DFT results

formula, symmetry, case, method, remark, result, measured
Cu3Sn, Immm, -, DFT-PBEsol, -, electronic DOS in a window of about ±0.4 eV centered on the Fermi energy 0.254 states/eV per atom, -
K2Li2SnTe4, Fmm2, ε_biax = +3.6% in the (001) plane, DFT (r2SCAN), -, εs 10.7, -
Pd3AgCu2, P-3m1, -, EAM (force field), -, bulk modulus B 155 GPa, -
Ca3EuSn8, P-3m1, -, DFT-PBEsol, -, formation enthalpy -0.49 eV atom⁻¹, -
Mg3BN3, P4/mmm, ε_biax = -2% in the (001) plane, rVV10, -, volume 10.6 Å³/atom, unstrained Mg3BN3 (P63/mmc): volume = 12.46 Å³/atom (diffraction)
CsRbHOCl, P1, -, DFT-PBEsol, -, volume 26.3 Å³/atom, -
Mg2AgAlSe4, I-42m, -, HISS, -, volume 25.4 Å³/atom, -
Ca2HgF6, Immm, ε_biax = -2.4% in the (001) plane, AM05, -, calculated band gap Eg 2.99 eV, -
NbWMo2Si8, Pmmm, -, DFT (LDA), -, electronic DOS in a window of about ±0.4 eV centered on the Fermi energy 0.230 states/eV per atom, -
Ca3PBr3, Pm-3m, -, PET-OMAD-S (machine-learned potential), -, volume 27.9 Å³/atom, -
ordered NaTa0.5Nb0.5O3, Imm2, -, MACE-MPA-0 (machine-learned potential), -, volume 12.9 Å³/atom, -
BeCuP, F-43m, -, PBEsol+D3(BJ), -, formation enthalpy -0.12 eV atom⁻¹, -
ordered W0.5Mo0.5Ge0.25Si1.75, P4mm, -, SOGGA11, -, electronic DOS in a window of about ±0.4 eV centered on the Fermi energy 0.128 states/eV per atom, -
CaAuP, P63/mmc, -, PET-OMAD-S (machine-learned potential), -, G_VRH 39.48 GPa; isotropic Young's modulus in the Voigt–Reuss–Hill (VRH) scheme 100.4 GPa; elastic modulus C11 169.9 GPa; elastic modulus C12 72.93 GPa; elastic modulus C13 37.03 GPa; elastic modulus C33 83.01 GPa, -
LaLuSe3, Pnma, -, MACE-MPA-0 (machine-learned potential), -, volume 27.6 Å³/atom, -
ordered Hf0.5Ti0.5Al, P4/mmm, -, DFT-PBEsol, -, volume 17.1 Å³/atom, -
MgCd2Zn3O6, P3m1, -, mBJ, -, calculated min. direct gap 1.478 eV, -
HfRhNiCu, Pmmm, "+1.6% biaxial strain in the (001) plane, other dimensions held", PET-OMat-S (machine-learned potential), without LO-TO splitting, highest phonon wavenumber at q = 0 (without LO–TO splitting) 216 cm-1, -
HfAgGa2, P4/mmm, -, hybrid DFT (HSE06), -, calculated band gap Eg 0.00 eV, -
ZrTiTe4, P2/m, at 1.5 GPa, HSE06+D3(BJ), -, calculated band gap Eg 0.00 eV, -
CsRbSr2P2, P4mm, on the lattice of CsRbSr2As2, DFT-PBEsol, without LO-TO splitting, highest phonon wavenumber at q = 0 (without LO–TO splitting) 182 cm-1, -
Cd4HgZnS6, P3m1, -, DFT-PBEsol, -, lowest optical phonon frequency at Γ (imaginary shown as negative) 22.22 cm-1, -
Ti3Cu4, I4/mmm, -1% biaxial strain in the (001) plane, DFT-PBEsol, -, magnetization M 0.05 μB/atom, -
Ti2Co3NiAl6, I4mm, at 6 GPa, DFT-PBEsol, -, volume 12.4 Å³/atom, -
LiCaN, P42/mmc, -, DFT-PBEsol, -, hole eff. mass (directional harmonic avg.) 0.593 m0; G_VRH 40.08 GPa; isotropic Young's modulus in the Voigt–Reuss–Hill (VRH) scheme 100.8 GPa; elastic modulus C11 151.7 GPa; elastic modulus C12 30.11 GPa, -
normal spinel Mg2TiO4, -, -, DFT-PBEsol, -, lattice thermal conductivity (κxx + κyy + κzz)/3 at 300 K 25.92 W/m·K; average lattice thermal conductivity of the isotopically pure crystal at 300 K 26.48 W/m·K, -
YHfN2, R-3m, -, DFT-PBEsol, -, electronic DOS in a window of about ±0.2 eV centered on the Fermi energy 0.217 states/eV per atom; avg. Fermi velocity vF 8.965 10⁵ m/s; G_VRH 164.6 GPa; isotropic Young's modulus in the Voigt–Reuss–Hill (VRH) scheme 397.1 GPa; elastic modulus C11 434.2 GPa; elastic modulus C12 108.8 GPa, -
V2MoTi, Immm, -, DFT (r2SCAN), -, electronic DOS in a window of about ±0.4 eV centered on the Fermi energy 1.573 states/eV per atom; highest zone-center phonon frequency of the computed cell 256.5 cm-1, -
Cs2YbCl4, I4/mmm, at 1.5 GPa, DFT-PBEsol, -, calculated band gap Eg 0.76 eV, -
Ni2VPO7, Cm, -, PBEsol+U, -, calculated band gap Eg 2.58 eV, -
Ir3Cu, Pmmm, -, DFT-PBEsol, -, lowest optical phonon frequency at Γ (imaginary shown as negative) 116.3 cm-1; electron-phonon coupling constant λ 0.345; electron MFP at 300 K 6.537 nm, -
In3Ga2As2P3, R3m, -, DFT-PBEsol, -, G_VRH 33.65 GPa; isotropic Young's modulus in the Voigt–Reuss–Hill (VRH) scheme 86.23 GPa; elastic modulus C11 113.4 GPa; elastic modulus C12 42.36 GPa; elastic modulus C13 36.89 GPa; elastic modulus C33 132.5 GPa, -